Computed values

compound & space group & system & experiment & theory & remark & result \\
\hline
hexagonal Co1 Ir1 & P6$_{3}$/mmc, no. 194 & - & - & PBE & not the ground state & cell parameter a 2.668 Å; lattice parameter c 8.390 Å; calculated density 16.13 g/cm³; mean NN distance 2.602 Å; shortest interatomic distance d$_{min}$ 2.602 Å \\
monoclinic Ge1 O8 Si1 Sn2 & C2/m, no. 12 & - & - & LDA & - & cell parameter a 8.995 Å; unit-cell parameter b 5.985 Å; lattice parameter c 4.518 Å \\
tetragonal B2 C1 Lu1 Ni2 & I4/mmm, no. 139 & - & a = 3.464, c = 10.631 Å (diffraction) & PBE & - & cell parameter a 3.469 Å; lattice parameter c 10.57 Å \\
half-Heusler ZrPdSn & - & Al$_\text{Sn}$, 1 of 8 replaced & - & r2SCAN & - & cell parameter a 6.343 Å; average distance from the dopant site to its 4 nearest neighbors 2.692 Å; change in average atomic volume -0.698 % \\
orthorhombic Ba1 F4 Ni1 & Cmc2$_{1}$, no. 36 & - & a = 4.14 Å (on the paper's own axes) & PBEsol & - & cell parameter a 4.136 Å; unit-cell parameter b 14.37 Å; lattice parameter c 5.759 Å; calculated density 5.279 g/cm³; mean NN distance 2.081 Å; average bond length from Ni to its 6 closest atoms 2.008 Å \\
rhombohedral Bi2 Ge1 Te4 & R$\bar{3}$m, no. 166 & - & a = 4.322 Å (trigonal) & rev-vdW-DF2 & - & cell parameter a 4.360 Å; lattice parameter c 41.44 Å \\
monoclinic N2 Ti1 Zr1 & Pm, no. 6 & - & - & PBE & - & cell parameter a 4.453 Å; unit-cell parameter b 4.452 Å; lattice parameter c 7.035 Å \\
Pd3In2PCl & R3m & - & - & PBEsol & - & cell parameter a 5.705 Å; lattice parameter c 13.81 Å \\
HfSSe & P21/m & - & - & PBE+D3(BJ) & - & cell parameter a 5.957 Å; unit-cell parameter b 3.664 Å; lattice parameter c 6.331 Å; calculated density 6.959 g/cm³; mean NN distance 2.577 Å; β (conventional cell) 90.68 ° \\
ZrSnS2Se2 & Pm & - & - & PBE+D3(BJ) & - & cell parameter a 5.955 Å; unit-cell parameter b 3.685 Å; lattice parameter c 6.578 Å \\
hexagonal S2 Se2 Ta1 W1 & P$\bar{6}$m2, no. 187 & Nb$_\text{Ta}$, 1 of 4 replaced & - & PBE+D3(BJ) & - & cell parameter a 3.291 Å; lattice parameter c 12.31 Å; average distance from the dopant site to its 6 nearest neighbors 2.466 Å; change in average atomic volume -0.058 % \\
trigonal C2 Ge2 Si3 Sn1 & P3m1, no. 156 & Sb$_\text{Sn}$, 1 of 4 replaced & - & PBEsol & - & cell parameter a 3.617 Å; lattice parameter c 12.03 Å; average distance from the dopant site to its 4 nearest neighbors 2.194 Å; change in average atomic volume 0.657 % \\
monoclinic As2 Ga1 In2 Sb1 & Cm, no. 8 & - & - & r2SCAN & - & cell parameter a 14.34 Å; unit-cell parameter b 4.311 Å; lattice parameter c 6.117 Å; calculated density 5.534 g/cm³; mean NN distance 2.566 Å; β (conventional cell) 115.0 ° \\
rhombohedral Hf1 N5 Ti2 Zr2 & R$\bar{3}$m, no. 166 & - & - & PBEsol & - & cell parameter a 3.119 Å; lattice parameter c 38.20 Å \\
Nb3Sb & Pm-3n & Ge substituting for Sb, 1 in 8 & - & r2SCAN & - & cell parameter a 5.266 Å; average distance from the dopant site to its 12 nearest neighbors 2.898 Å; change in average atomic volume -0.870 % \\
2H-MoS$_{2}$ & P6$_{3}$/mmc, no. 194 & Fe$_\text{Mo}$, +0.75% (0001) epitaxial strain, dopant fraction 1/8 & - & PBE+D3(BJ) & - & cell parameter a 3.173 Å; lattice parameter c 11.99 Å; average distance from the dopant site to its 6 nearest neighbors 2.331 Å; change in average atomic volume -0.543 % \\
trigonal Ga1 In4 N6 Sc1 & P3m1, no. 156 & Ge$_\text{In}$ (site 2 of 4), 1 of 12 replaced & - & LDA & - & cell parameter a 3.439 Å; lattice parameter c 16.40 Å; average distance from the dopant site to its 4 nearest neighbors 1.885 Å; change in average atomic volume -1.578 % \\
tetragonal Bi2 Cl1 Lu1 O4 & P4/mmm, no. 123 & - & a = 3.823, c = 8.856 Å (powder X-ray diffraction) & PBE & - & cell parameter a 3.854 Å; lattice parameter c 9.033 Å \\
monoclinic As1 I1 Nb1 & Cm, no. 8 & - & - & PBE & - & cell parameter a 19.54 Å; unit-cell parameter b 3.601 Å; lattice parameter c 6.604 Å; calculated density 6.320 g/cm³; mean NN distance 2.626 Å; β (conventional cell) 90.16 ° \\
trigonal S4 Se4 Sn3 Ti1 & P3m1, no. 156 & - & - & PBE+D3(BJ) & - & cell parameter a 3.679 Å; lattice parameter c 23.62 Å \\
In2AlAs2Sb & P3m1 & - & - & r2SCAN & - & cell parameter a 4.319 Å; lattice parameter c 10.67 Å; calculated density 5.089 g/cm³; mean NN distance 2.623 Å; shortest interatomic distance d$_{min}$ 2.586 Å \\
orthorhombic tridymite (SiO$_{2}$) & C222$_{1}$, no. 20 & - & a = 5.034, b = 8.755, c = 8.212 Å (diffraction, on the paper's own axes), density 2.26 g/cm³ (α-tridymite, natural mineral) & PBE & - & cell parameter a 5.033 Å; unit-cell parameter b 8.908 Å; lattice parameter c 8.409 Å; calculated density 2.117 g/cm³; mean NN distance 1.631 Å; shortest interatomic distance d$_{min}$ 1.625 Å \\
hexagonal Al1 In1 S3 & P6$_{3}$/mmc, no. 194 & - & - & r2SCAN & - & cell parameter a 3.939 Å; lattice parameter c 15.34 Å \\
ZrSi2 & Cmcm & - & a = 3.706, b = 14.735, c = 3.672 Å (diffraction, on the paper's own axes), density 4.91 g/cm³ (C49, calculated from X-ray cell) & PBE & - & cell parameter a 3.704 Å; unit-cell parameter b 14.78 Å; lattice parameter c 3.680 Å; calculated density 4.862 g/cm³; mean NN distance 2.584 Å; shortest interatomic distance d$_{min}$ 2.421 Å \\
tetragonal O2 Ru1 & P4$_{2}$/mnm, no. 136 & - & a = 4.51, c = 3.11 Å (tetragonal) & r2SCAN & - & cell parameter a 4.480 Å; lattice parameter c 3.107 Å \\
B2 RuGa & Pm-3m & - & a = 3.01 Å (CsCl type) & r2SCAN & - & cell parameter a 3.000 Å \\
rhombohedral Ge1 Si3 & R3, no. 146 & Ga$_\text{Ge}$ (site 2 of 3), 1 of 6 replaced & - & PBEsol & - & cell parameter a 6.691 Å; lattice parameter c 19.27 Å; change in average atomic volume 0.083 % \\
monoclinic Ge3 Si5 & Pm, no. 6 & As$_\text{Si}$ (site 1 of 5), As doping level: 5% & - & PBEsol & - & cell parameter a 6.770 Å; unit-cell parameter b 3.915 Å; lattice parameter c 6.762 Å; average distance from the dopant site to its 4 nearest neighbors 2.468 Å; change in average atomic volume 0.288 % \\
Ge2Si & I-4m2 & - & - & PBE & - & cell parameter a 4.005 Å; lattice parameter c 16.96 Å; calculated density 4.232 g/cm³; mean NN distance 2.444 Å; smallest separation between two non-hydrogen atoms 2.436 Å \\
tetragonal Al4 Co1 Cu2 Ir1 & P4mm, no. 99 & Ge$_\text{Al}$ (next to 4 Cu and 4 Ir), Ge doping level: 12.5% & - & PBEsol & - & cell parameter a 2.918 Å; lattice parameter c 12.00 Å; average distance from the dopant site to its 8 nearest neighbors 2.601 Å; change in average atomic volume 1.158 % \\
rhombohedral Li2 Nb1 O6 Ta1 & R3, no. 146 & Zr$_\text{Ta}$, 1 of 4 replaced & - & PBEsol & - & cell parameter a 5.149 Å; lattice parameter c 13.88 Å; average distance from the dopant site to its 6 nearest neighbors 2.080 Å; change in average atomic volume 1.214 % \\
rhombohedral Mg1 Pb1 Se2 & R$\bar{3}$m, no. 166 & - & - & r2SCAN & - & cell parameter a 4.097 Å; lattice parameter c 20.56 Å; calculated density 6.494 g/cm³; mean NN distance 2.857 Å; shortest interatomic distance d$_{min}$ 2.786 Å \\